YAlN2 in Pna21 by hybrid DFT (HSE06) -> volume 13.6 Å^3/atom
NaInTe2 in Ibam, no spin by r²SCAN+rVV10 -> volume 30.9 Å^3/atom [lab value: NaInTe2 (I4/mcm): volume 31.53 Å³/atom (diffraction)]
In$_{2}$SrSe$_{4}$ in Fddd by r²SCAN+rVV10 -> volume 29.1 Å^3/atom
Ga$_{2}$Sc$_{4}$O in I4/mmm by r²SCAN+rVV10 -> volume 18.3 Å^3/atom